Calculated properties

r²SCAN gives Zn3N2 in Ia-3, No. 206 a compression modulus of 152 GPa.
r²SCAN predicts that CaScMg7Sn in P4/nmm, No. 129 has a compression modulus of 25 GPa.
r²SCAN gives Nb2W3Ir in P4/mmm, No. 123 a compression modulus of 275 GPa.
r²SCAN gives Na2CaAl2SiO4(PO4)2 in Ibca, No. 73 a compression modulus of 149 GPa.
PBEsol predicts that GeTa2O6 in C2/c, No. 15 has a compression modulus of 127 GPa.
r²SCAN gives Ta14O17 in I4/mmm, No. 139 a compression modulus of 177 GPa.
r²SCAN gives Ca2Bi2O7 in Pnma, No. 62 a compression modulus of 119 GPa.
r²SCAN gives AlN in Fm-3m a compression modulus of 276 GPa. Experimentally, it has a bulk modulus of 295 GPa (powder, diamond anvil cell equation of state).
r²SCAN+rVV10 gives Cu2SnTe3 in Imm2, No. 44 a compression modulus of 54 GPa.
PBEsol gives MgCuP in P-62m a compression modulus of 104 GPa.
r²SCAN gives MgCo3B2 in P6/mmm, No. 191 a compression modulus of 217 GPa.
r²SCAN predicts that CsNi16Al10Te2 in P4/mmm has a compression modulus of 92 GPa.
r²SCAN predicts that Li6Ga5N7 in R3m, No. 160 has a compression modulus of 130 GPa.
r²SCAN predicts that Ag4Cd2Al3 in R3m, No. 160 has a compression modulus of 92 GPa.
r²SCAN predicts that ThPdAuSi2 in I-4m2, No. 119 has a compression modulus of 149 GPa.
r²SCAN+rVV10 gives Ag8In7CmTe12Se4 in P1 a compression modulus of 42 GPa.